[MACE-MPA-0 (machine-learned potential)] cubic Zr3HfBa4O12 (space group Im-3m, no. 229) (remark: without LO-TO splitting): ω_max(Γ) = 728 1/cm
[GGA-PBEsol] rhombohedral Cs2TeCl3Br3 (space group R3m, no. 160) (remark: without LO-TO splitting): ω_max(Γ) = 254 1/cm
[GGA-PBE] cubic SnSi3Ge4 (space group P-43m, no. 215) (remark: without LO-TO splitting): ω_max(Γ) = 373 1/cm
[MACE-MPA-0 (machine-learned potential)] cubic V2Co (space group Fm-3m, no. 225) (remark: without LO-TO splitting): ω_max(Γ) = 162 1/cm
[r²SCAN] cubic Hg4Ni (space group Im-3m, no. 229) (remark: without LO-TO splitting): ω_max(Γ) = 209 1/cm
[PET-OMat-S (machine-learned potential)] Cd6SSe2Te3 (space group P3m1) (remark: without LO-TO splitting): ω_max(Γ) = 257 1/cm
[MACE-MPA-0 (machine-learned potential)] In3P2Sb (space group I-4m2) (remark: without LO-TO splitting): ω_max(Γ) = 298 1/cm [measured: In3P2Sb (alloy, F-43m): highest zone-centre phonon 295 cm⁻¹ (film, room-temperature Raman scattering)]
[PET-OMat-S (machine-learned potential)] CsHg4As3 (space group P4/mmm) (remark: without LO-TO splitting): ω_max(Γ) = 129 1/cm
[SevenNet-0 (machine-learned potential)] tetragonal ZrHfPb2O6 (space group I4/m, no. 87) (remark: without LO-TO splitting): ω_max(Γ) = 767 1/cm
[MACE-MPA-0 (machine-learned potential)] hexagonal Zn2CaBaGe2 (space group P-6m2, no. 187) (remark: without LO-TO splitting): ω_max(Γ) = 184 1/cm
[GGA-PBEsol] rhombohedral AlScLa2O6 (space group R-3, no. 148), +1.6% biaxial strain in the (0001) plane, other dimensions held (remark: without LO-TO splitting): ω_max(Γ) = 681 1/cm
[MACE-MPA-0 (machine-learned potential)] trigonal GaInAl2O6 (space group P-3m1, no. 164) (remark: without LO-TO splitting): ω_max(Γ) = 704 1/cm